Computed values

AlIn5Sb6 (space group Pmm2, No. 25) was studied in PET-OMAD-S (machine-learned potential), where its average volume per atom equals 34 Å³/atom.
Within DFT-LDA, CuPt (space group P4/mmm, No. 123) is found to have an average volume per atom of 13 Å³/atom.
ordered Na0.5Li0.5S (space group P-6m2, No. 187) was studied in DFT-LDA (remark: doubtful: this method may have relaxed the cell to another structure than the given one), where its average volume per atom equals 19 Å³/atom.
Na2YBiTe4 (space group P2/m) (+1% biaxial strain in the (100) plane) was studied in r2SCAN meta-GGA, where its average volume per atom equals 33 Å³/atom.
MgGeP2O8 (space group C2/m, No. 12) (+2% uniaxial strain along [001]) was studied in SevenNet-0+D3(BJ) (machine-learned potential), where its average volume per atom equals 11 Å³/atom.
Within SevenNet-0 (machine-learned potential), Nb3CN2 (space group Ima2, No. 46) is found to have an average volume per atom of 12 Å³/atom.
SnZrRaBaO6 (space group F-43m, No. 216) was studied in LAK, where its average volume per atom equals 15 Å³/atom.
Se (selenium) (space group C2/m, No. 12) was studied in rVV10, where its average volume per atom equals 29 Å³/atom. In the lab, Se (P21/c) shows a volume of 30.13 Å³/atom (diffraction).
2H-YCuO2 (space group P63/mmc) (-1.6% uniaxial strain along [0001]) was studied in PET-OMat-S (machine-learned potential), where its average volume per atom equals 15 Å³/atom.
Within MACE-MPA-0 (machine-learned potential), Sc4RhPd3 (space group P4/mmm) is found to have an average volume per atom of 18 Å³/atom.
NaRbK2OI2 (space group I4mm) was studied in HSE06 hybrid DFT, where its average volume per atom equals 35 Å³/atom.
Within HISS, Ti2Rh6B (space group Fm-3m) is found to have an average volume per atom of 13 Å³/atom.